With optB86b-vdW, we obtain for Sc2TiZn (P4/mmm) (remark: doubtful: it includes the strain energy of another functional's geometry) a ΔE_f of -0.14 eV atom⁻¹.

With DFT-HSE06, we obtain for ordered Pd5Zn0.5Hg0.5 (C2/m) a calculated E_gap of 0.00 eV.

Calculations on Mg4GeSe5 (I4/m) with DFT-PBEsol (remark: doubtful) yield an effective mass of electrons of 0.34 m_e.

With DFT-r2SCAN, we obtain for Ga5AlP4As2 (P3m1) a lowest Γ-point phonon frequency excluding acoustic modes (imaginary reported as negative) of 44.97 cm-1.

With DFT-r2SCAN, we obtain for HfTiSnO6 (P312) a mean atomic volume of 11.4 Å³ per atom.

Calculations on lithium indium ditelluride (P-3m1) with MACE-MPA-0 (machine-learned potential) (remark: without LO-TO splitting) yield a maximum zone-center phonon frequency (no LO-TO splitting) of 184 cm-1.

Calculations on GaBNAs (P-6m2) (-0.5% isotropic strain within the (0001) plane) with evGW@r2SCAN yield a calculated E_gap of 0.36 eV.

Experimentally, BaO (NaCl type, Fm-3m) at ambient pressure has a smallest direct gap of 3.98 eV (single crystal, 2 K, direct gap at X point). With HSEsol, we obtain for NaCl-type baria (pressurized to 2 GPa) a calculated minimum direct energy gap of 3.141 eV.

With DFT-PBEsol, we obtain for PtZn (P4/nmm) an in-plane ρλ product of 7.832 10⁻¹⁶ Ω m² and an out-of-plane (c-axis) ρλ product of 17.13 10⁻¹⁶ Ω m².

With PET-OMAD-S (machine-learned potential), we obtain for SrAgCuGe2 (I-4m2) a mean atomic volume of 19.5 Å³ per atom.

With DFT-PBEsol, we obtain for Na2LaSbTe4 (P2/m) (remark: without LO-TO splitting) a maximum zone-center phonon frequency (no LO-TO splitting) of 161 cm-1.

With DFT-PBEsol, we obtain for Ga2AlP2N (I-4m2) a ΔE_f of -0.34 eV atom⁻¹.

With DFT-r2SCAN, we obtain for Y2Sc3In2N7 (R3m) (-3% isotropic strain within the (0001) plane) a mean atomic volume of 12.1 Å³ per atom.

With DFT-PBEsol, we obtain for ordered Cs1.5Rb0.5LiP (Pm) an effective mass of electrons of 0.22 m_e.

Calculations on Mg5S3SeTe (Imm2) with PET-MAD-S 1.6 (machine-learned potential) (remark: without LO-TO splitting) yield a maximum zone-center phonon frequency (no LO-TO splitting) of 384 cm-1.

In experiments on unstrained SiP (Cmc21), the band gap is 1.71 eV. Calculations on silicon monophosphide (P-3m1) (+1% isotropic strain within the (0001) plane) with HSE06+D3(BJ) yield a calculated E_gap of 0.99 eV.

Experiment gives MgO (rocksalt, Fm-3m) a highest zone-centre phonon of 396 cm⁻¹ (single crystal, 300 K, infrared spectroscopic ellipsometry). Calculations on magnesium monoxide (P42/mnm) with DFT-r2SCAN (remark: without LO-TO splitting) yield a maximum zone-center phonon frequency (no LO-TO splitting) of 626 cm-1.

Calculations on Cu2CdSnS2Se2 (Fmm2) with rMGGAC yield a calculated E_gap of 0.33 eV.

Calculations on Cu2AgSbTe4 (C2/m) with DFT-HSE06 yield a calculated E_gap of 0.00 eV.

Calculations on Ba2PdPtH8 (C2/m) with PET-MAD-S 1.6 (machine-learned potential) (remark: without LO-TO splitting) yield a maximum zone-center phonon frequency (no LO-TO splitting) of 2046 cm-1.

Measurements on unstrained Cu (Fm-3m) find a plasma energy of 8.4 eV (300 K, infrared Drude fit). Calculations on copper ((110) biaxial strain, ε_∥ = +1.5%, ε_⊥ = 0) with DFT-PBEsol yield a N(E) within ~0.2 eV of E_F of 0.304 states/eV per atom, a ⟨v_F⟩ of 10.78 10⁵ m/s, a ħω_p (directional average) of 8.957 eV, a directionally averaged resistivity–mean free path product of 6.646 10⁻¹⁶ Ω m² and a mean in-plane stress (negative in compression) of 5.395 GPa.

With DFT-HSE06, we obtain for Ni3PdIn4 (Im-3m) (remark: doubtful: it includes the strain energy of another functional's geometry) a ΔE_f of -0.32 eV atom⁻¹.

With DFT-HSE06, we obtain for AuLaO2 (P63/mmc) a density of 9.518 g/cm³, an average distance from each atom to its closest neighbor of 2.479 angstrom, a lattice parameter along the a axis of 3.714 angstrom, a c lattice constant of 10.75 angstrom and a ⟨d⟩ from the Au site to its 6 NNs of 2.652 angstrom.

Calculations on TaTi4C5 (I4/m) with PET-OMAD-S (machine-learned potential) (remark: without LO-TO splitting) yield a maximum zone-center phonon frequency (no LO-TO splitting) of 696 cm-1.